We ran HSE06 on MgCd₂ZnO₄ (C2/m) and found that its calculated smallest valence-to-conduction band gap at the same k-point is 2.344 eV.
When the (010) facet of Ga₅AlP₄As₂ (Cm) (thickness t = 11.7 Å) is calculated with LDA, the calculated smallest valence-to-conduction band gap at the same k-point is 1.465 eV.
We ran GW (G0W0 from PBEsol) on a two-dimensional structure of HfPt₂S₆ (R3̄) (2-layer) and found that its calculated smallest valence-to-conduction band gap at the same k-point is 2.477 eV.
When a two-dimensional structure of Zr₂SSeTe₂ (Pm) (1 monolayer) is calculated with HISS+SOC, the calculated smallest valence-to-conduction band gap at the same k-point is 0.372 eV.
When Pb₅SnS₆ (C2/m) is calculated with HSE06, the calculated smallest valence-to-conduction band gap at the same k-point is 0.608 eV.
When the (100) surface of Cd2Hg2ZnS5 (I-4m2) (4.0 Å film) is calculated with HSE06, the calculated smallest valence-to-conduction band gap at the same k-point is 2.595 eV.
We ran PBEsol on Ca₂CdO₃ (P3̄m1) and found that its calculated smallest valence-to-conduction band gap at the same k-point is 2.672 eV.
We ran HSE06 on the (110) surface of LuTaO4 (C2/m) (11.3 Å film) and found that its calculated smallest valence-to-conduction band gap at the same k-point is 5.831 eV.
When the (0001) facet of RbMo₃Se₃ (P6₃/m) (thickness t = 4.5 Å) is calculated with r2SCAN, the calculated smallest valence-to-conduction band gap at the same k-point is 0.264 eV.
When the (001) facet of Na₂ThAg₂Se₄ (C2/m) (thickness t = 6.9 Å) is calculated with HSE06, the calculated smallest valence-to-conduction band gap at the same k-point is 2.118 eV.
When the (110) surface of PbBiO2Cl (Cmcm) (20.4 Å film) is calculated with HSE06, the calculated smallest valence-to-conduction band gap at the same k-point is 3.245 eV. When PbBiO2Cl (Cmcm) is measured, the optical gap is 2.45 eV (at an unstated temperature, by diffuse reflectance, on a powder).
We ran PBEsol on K2Na2ThO4 (C2/m) and found that its calculated smallest valence-to-conduction band gap at the same k-point is 2.039 eV.
We ran HSE06 on the (010) surface of Rb2MgZn2Se4 (C2/m) (4.0 Å film) and found that its calculated smallest valence-to-conduction band gap at the same k-point is 2.958 eV.
When the (010) facet of In₂B₂As₃Sb (Cm) (thickness t = 7.4 Å) is calculated with HSEsol, the calculated smallest valence-to-conduction band gap at the same k-point is 1.244 eV.
We ran HISS on a two-dimensional structure of Te₂As₂S (P1̄) (2-layer) and found that its calculated smallest valence-to-conduction band gap at the same k-point is 0.870 eV.
When the (110) facet of MgScGa (F4̄3m) (thickness t = 6.8 Å) is calculated with HSE06, the calculated smallest valence-to-conduction band gap at the same k-point is 0.205 eV.